First-principles data

compound  space group  system  theory  remark  volume [Å³ per atom]  observed
tetragonal barium triselenide  P-421m, #113  -3% strain applied along the [100] axis  GGA-PBEsol  -  26.7  unstrained BaSe3 (P-421m): volume = 28.15 Å³/atom (diffraction)
monoclinic NbSiO4  P2, #3  -  GGA-PBEsol  -  17.8  -
AuO2  Fd-3m  -  GGA-PBE  -  16.7  -
trigonal Cd5ZnO6  P-3m1, #164  -  CHGNet 0.3.0 (machine-learned potential)  -  13.0  -
β-TaNO  P21/c, #14  -  PET-MAD-S 1.6 (machine-learned potential)  -  10.7  volume = 10.76 Å³/atom (diffraction)
orthorhombic Tl5RbCl5Br  Pmmm, #47  -  PET-OMat-S (machine-learned potential)  -  35.9  -
monoclinic InGa5As6  Cm, #8  -  GFN1-xTB (tight binding)  -  24.2  -
tetragonal Ni5Au3  I4/mmm, #139  -1% biaxial strain parallel to (110)  EAM (force field)  -  13.2  -
Eu2STe  P4/mmm  -2% uniaxial strain along [001]  MACE-MPA-0 (machine-learned potential)  -  30.0  -
trigonal WMoSSe3  P3m1, #156  -  CHGNet 0.3.0+D3(BJ) (machine-learned potential)  -  19.2  -
W2Mo3  Fmmm  -  PET-MAD-S 1.6 (machine-learned potential)  -  15.9  -
monoclinic Rh2AgCu3  Pm, #6  -  GGA-PBEsol  -  13.1  -
1T-tantalum(IV) selenide  -  -  LDA  -  20.4  TaSe2 (P63/mmc): volume = 21.75 Å³/atom (diffraction)
Li4Br3Cl  Pm-3m  -  r²SCAN  -  19.8  -
orthorhombic W2MoN3  Amm2, #38  +2% biaxial strain parallel to (001)  MACE-MPA-0 (machine-learned potential)  -  10.1  -
monoclinic Sn2PbSi5  Pm, #6  -  GGA-PBE  -  26.3  -
tetragonal V2MoS6  P42/mnm, #136  at 10 GPa  PET-OMAD-S (machine-learned potential)  -  15.7  -
Ga2SbF  P-6m2  -  LDA  -  22.8  -
A7 elemental antimony  -  -  GGA-PBE  -  31.8  volume = 29.99 Å³/atom (78 K, diffraction)
orthorhombic Ba2ZrTiO6  Amm2, #38  -1% strain applied along the [100] axis  PET-MAD-S 1.6 (machine-learned potential)  -  14.0  -
Cu2O  Pn-3m  +1.6% biaxial strain in the (110) plane  GGA-PBE  -  13.4  unstrained Cu2O (Pn-3m): volume = 12.96 Å³/atom (diffraction)
YRh3C  Pm-3m  -  PET-OMAD-S (machine-learned potential)  -  14.0  -
body-centered tetragonal zinc monoxide  -  +1% biaxial strain parallel to (001)  GGA-PBE  -  13.1  unstrained ZnO (P63mc): volume = 11.80 Å³/atom (diffraction)
trigonal MgCd3Zn2O6  P3m1, #156  -  MACE-MPA-0 (machine-learned potential)  -  14.6  -
trigonal GaAl2N3  P3m1, #156  -  PET-MAD-S 1.6 (machine-learned potential)  -  10.7  -
hcp elemental magnesium  -  -  EAM (force field)  -  23.1  volume = 23.79 Å³/atom (diffraction)
WRe  Cmmm  +1% biaxial strain in the (100) plane  r²SCAN  -  15.5  -
rhombohedral Fe2Pt3  R-3m, #166  ferromagnetic configuration  LDA  doubtful  12.9  -
orthorhombic TiGeSi  F222, #22  +1.5% strain applied along the [001] axis  GGA-PBE  -  15.3  -
monoclinic Zr2TiGeO8  Cm, #8  +3% biaxial strain parallel to (100)  GGA-PBEsol  -  13.5  -
β-tritin tetranitride  -  +1.5% strain applied along the [0001] axis  GGA-PBE  -  17.3  -
LuNiSn  Pnma  -  GGA-PBE  -  19.5  -